How well do first-principles methods describe C7H5BrN2S (P-1)?

Volume
- calculated, r2SCAN+rVV10: 12.35 Å³/atom
- expt.: 12.48 Å³/atom (291 K, diffraction)
- expt.: 13.15 Å³/atom (291 K, diffraction)